Simulation summary

| formula | space group | case | lab value | functional | remark | result |
|---|---|---|---|---|---|---|
| SnSSe | P3m1, no. 156 | P3m1 site ordering, fraction of unlike pairs = 10% | - | r²SCAN+D3(BJ) | - | formation energy -0.5 eV/atom |
| ordered W0.5Mo0.5S1.5Te0.5 | P3m1, no. 156 | biaxial ε_∥ = +1.5%, (0001) plane | - | PBE+D3(BJ) | doubtful: the gap is so narrow that the bands may be inverted | harmonic average of the effective mass of holes over crystal directions 0.760 m0 |
| B1 CrN | - | - | - | PBE | not the ground state; doubtful | DOS within ~0.2 eV of E_F 1.161 states/eV per atom |
| CuSe | Pmmn | - | CuSe (α, P63/mmc): formation enthalpy -39.5 kJ/mol, or -0.205 eV/atom (298.15 K, direct synthesis calorimetry) | r²SCAN+D3(BJ) | - | formation energy -0.1 eV/atom |
| Sn2HfTiO6 | I4mm | - | - | r²SCAN | - | harmonic average of the effective mass of holes over crystal directions 0.518 m0 |
| CrCl3 | - | nanosheet, keeping the CrBr3 lattice | - | PBE | - | maximum atom-resolved spin moment 2.919 μB |
| LiInSe2 | P-4m2, no. 115 | - | - | WC | - | formation energy -0.8 eV/atom |
| Sn4Hf3GeN8 | Pm, no. 6 | biaxial ε_∥ = +0.5%, (100) plane | - | LDA | - | harmonic average of the effective mass of holes over crystal directions 0.638 m0; energy difference ΔE with respect to the unstrained lattice 0.226 meV per atom; average of the two in-plane principal stresses (tension taken as positive) 0.605 GPa |
| ordered In0.5Al0.5P | P-4m2, no. 115 | - | - | SevenNet-l3i5 (machine-learned potential) | - | atomic volume 24 Å³/atom |
| NaMgP | P63mc, no. 186 | biaxial ε_∥ = +1.5%, (0001) plane | - | r²SCAN | - | calculated direct gap E_g,dir 1.468 eV |
| Mg2Ti3O8 | P63mc | -1.5% uniaxial strain along [0001] | - | SevenNet-l3i5 (machine-learned potential) | - | atomic volume 11 Å³/atom |
| CuGaSi | P4/nmm | - | - | PET-OMat-S (machine-learned potential) | - | atomic volume 16 Å³/atom |
| ordered Si3.5Ge0.5C3 | R3m, no. 160 | under an applied pressure of 6 GPa | - | rev-vdW-DF2 | - | DOS within ~0.4 eV of E_F 0.123 states/eV per atom |
| Pt2GePb | Pmn21, no. 31 | - | - | PBE | - | mass density 14.29 g/cm³; avg. NN distance r_NN 2.656 Å; a-axis lattice constant 3.731 Å; lattice parameter b 6.661 Å; length of lattice vector c 6.266 Å; ⟨d⟩ from the Pb site to its 6 NNs 2.916 Å |
| Mg4ZrN4 | P-43m | - | - | r²SCAN+rVV10 | - | calculated bandgap energy 3.1 eV |
| TiWCo3Al3 | R-3m, no. 166 | - | - | r²SCAN | - | mass density 7.555 g/cm³; avg. NN distance r_NN 2.615 Å; a-axis lattice constant 5.453 Å; length of lattice vector c 12.53 Å; ⟨d⟩ from the W site to its 12 NNs 2.671 Å |
| Ba2RuSnO6 | P4/mmm, no. 123 | biaxial ε_∥ = -0.5%, (001) plane | - | PBEsol | - | a-axis lattice constant 3.992 Å; length of lattice vector c 8.261 Å; mass density 7.449 g/cm³; avg. NN distance r_NN 2.168 Å; d_min(Sn–first shell) 1.996 Å; maximum distance from Sn to its first-shell neighbors 2.103 Å |
| Sr4Ni7Sn9 | P-4m2 | - | - | PBE | - | magnetization M 0.0 μB per atom |
| ordered Hf1.5Ti1.5Al3C5 | P-3m1, no. 164 | - | - | PET-OMat-S (machine-learned potential) | without LO-TO splitting | highest phonon wavenumber at q = 0 (without LO–TO splitting) 841 cm^-1 |
| Hg3STe2 | P3m1, no. 156 | - | - | PET-OMat-S (machine-learned potential) | without LO-TO splitting | highest phonon wavenumber at q = 0 (without LO–TO splitting) 221 cm^-1 |
| SnBiSbTe4 | - | sheet, +1.5% biaxial strain in its plane | - | PBE | - | avg. NN distance r_NN 3.119 Å; thickness between the outermost atoms 11.06 Å; d_min(Bi–first shell) 3.088 Å; maximum distance from Bi to its first-shell neighbors 3.307 Å |
| rocksalt CaS | - | ε_[001] = -1%, uniaxial | unstrained CaS (rock salt, Fm-3m): density 2.602 g/cm³ (298 K, X-ray density) | PBE | - | mass density 2.582 g/cm³; avg. NN distance r_NN 2.830 Å; d_min(S–first shell) 2.830 Å; maximum distance from S to its first-shell neighbors 2.863 Å; average transverse strain 0.164 % |
| In3GaO6 | R3 | - | - | PBE | - | mass density 6.826 g/cm³; avg. NN distance r_NN 2.077 Å; a-axis lattice constant 5.455 Å; length of lattice vector c 14.45 Å; ⟨d⟩ from the Ga site to its 6 NNs 2.057 Å |
| C | Fmmm, no. 69 | ε_[100] = +1%, uniaxial | unstrained C (Fmmm): volume 8.74 Å³/atom (diffraction) | rev-vdW-DF2 | - | atomic volume 9 Å³/atom |